* Co1 Cu8(1 1 0) [I4/mmm], t_film = 10.6 Å: HSE theoretical band gap 0.00 eV
* BaS3 [P21212], Ca substituting for Ba (10-fold site), 1 in 8: r²SCAN theoretical widest gap near the Fermi level 1.367 eV, theoretical gap between filled and empty levels 1.367 eV [lab value: BaS3 (P-421m): optical gap 2.6 eV (give or take 0.1, at room temperature, from a Tauc plot of transmittance, on a polycrystalline film)]
* 4H-ZnS [P63mc]: HISS theoretical widest gap near the Fermi level 3.994 eV, theoretical gap between filled and empty levels 3.994 eV [lab value: band gap 3.85 eV (4H)]
* Hf2AsP [R3m], neutral Hf vacancy (site 2 of 2), 52-atom cell: r²SCAN density of states within about 0.4 eV of the Fermi level 0.240 states/eV per atom